Calculations on Ac2ZrO4I2 (space group I4/mmm) with r2SCAN+rVV10 yield an energy of formation of -3.1 eV/atom.
With r2SCAN+rVV10, we obtain for Bi2O3 (space group P213) a density of 8.53 g/cm³, an energy above competing phases of 86 meV/atom and a cohesive energy of 3.99 eV/atom. When Bi2O3 (P21/c) is measured, the cohesive energy is 3.61 eV per atom (heats of formation). When Bi2O3 (phase not stated) is measured, the density is 9.044 g/cm³ (from fused basic nitrate).
Calculations on Na$_2$PdH$_2$ (space group I4/mmm) with r2SCAN yield an energy of formation of -0.3 eV/atom.
With r2SCAN+rVV10, we obtain for lead selenide (space group Pm-3m) a bulk modulus of 58 GPa. Experimentally, PbSe (rock salt, Fm-3m) has a bulk modulus of 47.9 GPa (298 K, high-pressure neutron powder diffraction).
With HSE06, we obtain for CuZn2AlTe4 (space group Pmn21) a calculated band gap of 2.2 eV.
With r2SCAN+rVV10, we obtain for iridium disulfide (space group P-3m1) (NSP calculation) an energy of formation of -0.4 eV/atom. Experiment gives IrS2 (Pnma) a formation enthalpy of -138 kJ/mol.
With r2SCAN, we obtain for MnCuBe2 (space group Fm-3m) a density of 5.57 g/cm³, a cohesive energy of 3.76 eV/atom and a states at Fermi level of 0.344 per eV per atom.
With r2SCAN, we obtain for EuGeN (space group P4/nmm) a density of 7.68 g/cm³, an energy above competing phases of 24 meV/atom, a cohesive energy of 4.43 eV/atom and a states at Fermi level of 0.41 per eV per atom.
With r2SCAN, we obtain for SrAuN (space group C2/m) a shear modulus of 14 GPa and a Young's modulus of 38 GPa.
With HSE06, we obtain for Ca$_2$BeF$_6$ (space group C2) a calculated band gap of 9.8 eV.
With r2SCAN+U, we obtain for lithium iron(III) pyrophosphate (space group P2$_1$) an energy of formation of -2.4 eV/atom.
With r2SCAN, we obtain for GdSn$_5$P$_4$ (space group R-3m) (remark: the magnetic order is undecided) a net moment of 0.0 μB/atom.
With an optimally tuned hybrid (PBE-based), we obtain for Ca$_2$GeSiN$_4$ (space group I-4) a tuned share of exact exchange at short range of 22.1 % and a spread of the Wannier function that it's tuned on of 1.63 Å².
With r2SCAN, we obtain for YPdSb (space group P6$_3$mc) an energy of formation of -1.2 eV/atom.
Calculations on K$_2$U$_3$O$_9$ (space group P4mm) with r2SCAN+U yield an energy of formation of -3.2 eV/atom.
With r2SCAN, we obtain for BaPt$_2$Zn$_3$ (space group P6/mmm) (NSP calculation) a density of 10.24 g/cm³, a cohesive energy of 3.57 eV/atom and a states at Fermi level of 0.33 per eV per atom.